First-principles data

formula; space group; case; functional; E_f [eV atom⁻¹]; experimental value
Mo3Cr3C; Fd-3m; -; PBEsol; -0.04; -
ZnCu₂SiTe₃S; Cm, No. 8; -; HSE06; -0.38; -
Ga₂Sm; P6/mmm, No. 191; -; r2SCAN+rVV10; -0.82; formation enthalpy -221.1 kJ/mol (high-temperature direct synthesis calorimetry)
CuSrF₄; I4/mcm, No. 140; -; r2SCAN+U+rVV10; -3.08; -
AlTi₃N; P4/mbm, No. 127; without spin polarization; r²SCAN; -1.05; -
cubic Co₃O₄; -; -; r2SCAN+rVV10; -1.41; formation enthalpy -909.8 kJ/mol
FeRb₃O₃; C2/m, No. 12; -; r2SCAN+U; -1.59; -
PrAlTeO6; P-31c; -; r²SCAN; -2.54; -
RhFeSb₆; C2/m, No. 12; -; r2SCAN+rVV10; -0.20; -
cubic spinel Ga₂ZnO₄; -; -; PBEsol; -1.86; -
NdP₃O₉; C222₁, No. 20; -; HSE06; -2.63; -
layered perovskite Nb₂Sr₂O₇; Cmc2₁, No. 36; -; r²SCAN; -3.20; -